DFT results

Crystal, Symmetry, Case, expt., Method, Result
CaV₃O₈, P2₁/m, -, -, r2SCAN+U, G 46 GPa; E 110 GPa
Cu₂MgSiS₄, Pmn2₁, -, "band gap 3.2 eV (powder, UV/Vis/NIR diffuse reflectance)", an optimally tuned hybrid with spin-orbit coupling, computed band gap Eg 3.48 eV
Sc₃SeS₂, P-3m1, spin-orbit: if heavy, -, isotropic Eliashberg theory in r2SCAN, superconducting Tc within the isotropic approximation to Eliashberg theory 7.0 K
Ni3Ti-type HfPd₃, -, -, -, r²SCAN, net magnetization 0.00 μ_B/atom